Benchmark for monoclinic Li3AlF6

### Formation energy
| source | value | notes |
|---|---|---|
| lab | -3384 kJ/mol, or -3.507 eV/atom | formation enthalpy, 298 K, NIST-JANAF thermochemical tables |
| DFT (r2SCAN) | -3.476 eV/atom | calculated |